Si4Ti3W (space group Pmmm) | GGA-PBEsol | ρ 6.429 g/cm^3 | ⟨d_NN⟩ 2.553 angstrom | cell parameter a 3.477 angstrom | unit-cell parameter b 4.355 angstrom | c 7.502 angstrom | mean distance d_avg of the 12 nearest atoms from the W site 2.741 angstrom
GeSi3Ti4 (space group P2/m) | GGA-PBEsol | enthalpy of formation -0.59 eV atom⁻¹
HfS6Sn2 (space group P-3m1) | PBE+D3(BJ) | calculated minimum direct band gap 1.571 eV
2H-tungsten diselenide | vdW-DF-C09 | calculated minimum direct band gap 1.570 eV [experiment: smallest direct gap 1.62 eV (300 K, piezoreflectance)]
As3CoO9Rb (space group P1) | PBE+U | cell parameter a 7.074 angstrom | unit-cell parameter b 7.078 angstrom | c 10.37 angstrom
PdNi3Ge2Si2 (space group Pm), at 5 GPa | LAK | mean density of states in a window of roughly ±0.2 eV centred on E_F 0.249 states/eV per atom
SSe3V2 (space group P-3m1) | r²SCAN | mean density of states in a window of roughly ±0.4 eV centred on E_F 0.223 states/eV per atom | electron spin polarization in an energy window around E_F -14.45 % | largest local magnetic moment (spin contribution) 0.976 Bohr magnetons
BiSb3Se6, sheet | GGA-PBEsol | electron affinity 4.96 eV
AlBN2 (space group C2/m) | HSE | calculated bandgap energy 4.12 eV
cadmium phosphide (space group Pn-3m) | GGA-PBEsol | ρ 5.705 g/cm^3 | ⟨d_NN⟩ 2.662 angstrom | cell parameter a 6.148 angstrom | mean distance d_avg of the 6 nearest atoms from the P site 2.662 angstrom [experiment: a = 6.06 Å (diffraction); Cd3P2 (tetragonal Zn3P2 type, P42/nmc): density 5.6 g/cm³ (X-ray)]
WS2 (space group P63/mmc), -2.4% biaxial strain in the (0001) plane | GFN1-xTB (tight binding) | cell volume per atom 16.4 Å3/atom [experiment: unstrained WS2 (P63/mmc): volume 17.68 Å³/atom (diffraction)]
C2SiTa (space group P63mc) | PET-MAD-S 1.6 (machine-learned potential) | lowest optical phonon frequency at Γ (imaginary shown as negative) 71.39 1/cm